Crystal & Symmetry & Case & Method & Remark & Result & expt. \\
\hline
Ca3CrO6 & R3 & - & DFT (r2SCAN) & - & density ρ 3.546 g/cm^3; average nearest-neighbor distance 1.969 Å; lattice parameter a 5.629 Å; c-axis length 13.73 Å; avg. 1NN shell distance (Ca site) 2.361 Å & - \\
cubic CuNb & Pm-3m, no. 221 & - & DFT-PBEsol & - & density ρ 8.811 g/cm^3; average nearest-neighbor distance 2.675 Å; lattice parameter a 3.089 Å; average of the 8 shortest interatomic distances from the Nb site 2.675 Å & - \\
monoclinic Pd₆CoNi₂Sn₃ & C2/m, no. 12 & - & DFT (r2SCAN) & - & density ρ 10.68 g/cm^3; average nearest-neighbor distance 2.732 Å; lattice parameter a 9.573 Å; b-axis lattice constant 5.592 Å; c-axis length 6.804 Å; β angle of the conventional unit cell 90.95 ° & - \\
Zr5Co & Cmmm & - & DFT (r2SCAN) & - & density ρ 6.840 g/cm^3; average nearest-neighbor distance 2.832 Å; lattice parameter a 5.004 Å; b-axis lattice constant 15.12 Å; c-axis length 3.306 Å; average of the 14 shortest interatomic distances from the Zr site 3.240 Å & - \\
tetragonal CmSe₂ & P4/nmm, no. 129 & - & DFT-PBEsol & - & density ρ 9.874 g/cm^3; average nearest-neighbor distance 2.934 Å; lattice parameter a 4.050 Å; c-axis length 8.303 Å; avg. Cm-site NN distance (CN = 9) 3.003 Å & - \\
trigonal ScAl₆BSb₈ & P3m1, no. 156 & - & DFT (r2SCAN) & - & density ρ 4.291 g/cm^3; average nearest-neighbor distance 2.613 Å; lattice parameter a 4.291 Å; c-axis length 28.92 Å; avg. 1NN shell distance (Sb site) 2.660 Å & - \\
CeFe2In3 & P6/mmm & - & DFT-PBEsol & doubtful & density ρ 8.270 g/cm^3; average nearest-neighbor distance 2.794 Å; lattice parameter a 5.681 Å; c-axis length 4.283 Å; average of the 8 shortest interatomic distances from the In site 2.769 Å & - \\
triclinic CaMgO₄ & P-1, no. 2 & P-1-type order, 58% pairs of dissimilar atoms & hybrid DFT (HSE06) & - & density ρ 3.167 g/cm^3; average nearest-neighbor distance 1.711 Å; lattice parameter a 7.223 Å; b-axis lattice constant 7.220 Å; c-axis length 7.233 Å & - \\
orthorhombic NiPtSe₂ & Pnnm, no. 58 & - & DFT-PBEsol & - & density ρ 10.22 g/cm^3; average nearest-neighbor distance 2.493 Å; lattice parameter a 5.281 Å; b-axis lattice constant 6.920 Å; c-axis length 3.663 Å; average of the 8 shortest interatomic distances from the Pt site 2.611 Å & - \\
tetragonal Ti₂FePt₉ & P4/mmm, no. 123 & - & DFT-PBEsol & not the ground state & density ρ 17.99 g/cm^3; average nearest-neighbor distance 2.730 Å; lattice parameter a 3.889 Å; c-axis length 11.64 Å; average of the 12 shortest interatomic distances from the Pt site 2.748 Å & - \\
hexagonal La₃CuSiS₇ & P6₃, no. 173 & - & DFT-PBEsol & - & density ρ 4.674 g/cm^3; average nearest-neighbor distance 2.341 Å; lattice parameter a 10.22 Å; c-axis length 5.760 Å; average of the 4 shortest interatomic distances from the Si site 2.131 Å & a = 10.31, c = 5.794 Å (La3CuSiS7 type) \\
orthorhombic BeTl₂TiTe₄ & Fmm2, no. 42 & - & DFT (r2SCAN) & - & density ρ 6.554 g/cm^3; average nearest-neighbor distance 2.725 Å; lattice parameter a 12.18 Å; b-axis lattice constant 12.25 Å; c-axis length 19.90 Å; average of the 4 shortest interatomic distances from the Ti site 2.626 Å & - \\
orthorhombic MgPt₂Si₂ & Cmcm, no. 63 & - & DFT (r2SCAN) & - & density ρ 9.521 g/cm^3; average nearest-neighbor distance 2.509 Å; lattice parameter a 6.861 Å; b-axis lattice constant 5.454 Å; c-axis length 8.775 Å; average of the 4 shortest interatomic distances from the Pt site 2.444 Å & - \\
monoclinic Cd₄PbS₃Te₂ & Cm, no. 8 & - & DFT (r2SCAN) & - & density ρ 5.472 g/cm^3; average nearest-neighbor distance 2.654 Å; lattice parameter a 15.05 Å; b-axis lattice constant 4.353 Å; c-axis length 10.86 Å; β angle of the conventional unit cell 120.7 ° & - \\
monoclinic Ga₆AlN₂As₅ & Cm, no. 8 & - & DFT (r2SCAN) & - & density ρ 5.321 g/cm^3; average nearest-neighbor distance 2.220 Å; lattice parameter a 12.42 Å; b-axis lattice constant 3.801 Å; c-axis length 11.25 Å; β angle of the conventional unit cell 94.95 ° & - \\
Rh4NiCu & P3m1 & - & DFT (r2SCAN) & - & density ρ 11.21 g/cm^3; average nearest-neighbor distance 2.600 Å; lattice parameter a 2.671 Å; c-axis length 12.79 Å; average of the 12 shortest interatomic distances from the Rh site 2.660 Å & - \\
cubic U₃ReO₁₂ & Im-3m, no. 229 & +0.75% equibiaxial strain in (110) & DFT-PBEsol & - & density ρ 6.771 g/cm^3; average nearest-neighbor distance 1.968 Å; minimum first-shell distance around Re 1.882 Å; longest Re–neighbour distance in the first coordination sphere 1.906 Å; ε⊥ (normal to the (110) plane) -0.771 % & - \\
monoclinic Ba₂TlNbO₆ & C2/m, no. 12 & - & hybrid DFT (HSE06) & - & density ρ 7.505 g/cm^3; average nearest-neighbor distance 2.157 Å; lattice parameter a 10.27 Å; b-axis lattice constant 5.929 Å; c-axis length 5.955 Å; β angle of the conventional unit cell 125.4 ° & - \\
orthorhombic Ba₂CuAs₂ & Cmc2₁, no. 36 & - & DFT (r2SCAN) & - & density ρ 5.116 g/cm^3; average nearest-neighbor distance 2.758 Å; lattice parameter a 4.281 Å; b-axis lattice constant 18.23 Å; c-axis length 8.119 Å; average of the 4 shortest interatomic distances from the Cu site 2.666 Å & - \\
As3SbSTe5 & R3m & - & r2SCAN+D3(BJ) & - & density ρ 6.174 g/cm^3; average nearest-neighbor distance 2.837 Å; lattice parameter a 4.045 Å; c-axis length 57.89 Å & - \\
rhombohedral Ni₂Cu₂Zn & R-3m, no. 166 & - & DFT (r2SCAN) & - & density ρ 8.998 g/cm^3; average nearest-neighbor distance 2.479 Å; lattice parameter a 2.531 Å; c-axis length 30.93 Å; average of the 12 shortest interatomic distances from the Ni site 2.498 Å & - \\
C8H7SbTe2 & P21 & - & r2SCAN+D3(BJ) & - & density ρ 3.163 g/cm^3; average nearest-neighbor distance 1.312 Å; lattice parameter a 3.784 Å; b-axis lattice constant 11.31 Å; c-axis length 11.87 Å; β angle of the conventional unit cell 97.14 ° & - \\
cubic Pd₃CuO & Pm-3m, no. 221 & - & DFT-PBEsol & - & density ρ 9.790 g/cm^3; average nearest-neighbor distance 2.206 Å; lattice parameter a 4.074 Å; average of the 2 shortest interatomic distances from the Pd site 2.037 Å & - \\
rhombohedral COTe & R3m, no. 160 & - & r2SCAN+D3(BJ) & - & density ρ 3.137 g/cm^3; average nearest-neighbor distance 1.413 Å; lattice parameter a 6.747 Å; c-axis length 6.269 Å; avg. 1NN shell distance (Te site) 1.927 Å & - \\
tetragonal CrPb₄S₂Te₃ & I4mm, no. 107 & - & DFT-PBEsol & - & density ρ 7.699 g/cm^3; average nearest-neighbor distance 2.838 Å; lattice parameter a 4.309 Å; c-axis length 30.85 Å; average of the 6 shortest interatomic distances from the Cr site 2.907 Å & - \\
Ta & Pm-3n & - & DFT-PBEsol & - & density ρ 16.63 g/cm^3; average nearest-neighbor distance 2.702 Å; lattice parameter a 5.248 Å; avg. 1NN shell distance (Ta site) 3.024 Å & a = 5.281 Å (A15 (beta-W type), 85 K, powder X-ray diffraction); Ta (Im-3m): density 16.6 g/cm³ (bulk) \\
tetragonal Zr₈NiPtGa₂ & P422, no. 89 & - & DFT (r2SCAN) & - & density ρ 7.810 g/cm^3; average nearest-neighbor distance 2.758 Å; lattice parameter a 6.674 Å; c-axis length 5.360 Å; average of the 10 shortest interatomic distances from the Pt site 2.801 Å & - \\
tetragonal W₂AuAl & I4/mmm, no. 139 & - & DFT (r2SCAN) & - & density ρ 15.55 g/cm^3; average nearest-neighbor distance 2.687 Å; lattice parameter a 3.800 Å; c-axis length 8.751 Å; average of the 12 shortest interatomic distances from the W site 2.827 Å & - \\
monoclinic Mg₆S₅Te & C2, no. 5 & - & DFT (r2SCAN) & - & density ρ 2.474 g/cm^3; average nearest-neighbor distance 2.478 Å; lattice parameter a 12.93 Å; b-axis lattice constant 5.786 Å; c-axis length 8.199 Å; β angle of the conventional unit cell 108.3 ° & - \\
monoclinic VAg₄ & C2/m, no. 12 & - & DFT-PBEsol & - & density ρ 9.840 g/cm^3; average nearest-neighbor distance 2.819 Å; lattice parameter a 8.991 Å; b-axis lattice constant 4.005 Å; c-axis length 6.367 Å; β angle of the conventional unit cell 134.8 ° & - \\
rhombohedral Mg₂Sn₅S₅Se₂ & R3m, no. 160 & - & DFT (r2SCAN) & - & density ρ 4.865 g/cm^3; average nearest-neighbor distance 2.832 Å; lattice parameter a 4.022 Å; c-axis length 70.18 Å; average of the 6 shortest interatomic distances from the Sn site 2.910 Å & - \\
tetragonal Mn₇NiN₂ & P4/mmm, no. 123 & - & DFT-PBEsol & doubtful & density ρ 7.607 g/cm^3; average nearest-neighbor distance 2.002 Å; lattice parameter a 3.682 Å; c-axis length 7.589 Å; average of the 12 shortest interatomic distances from the Ni site 2.698 Å & - \\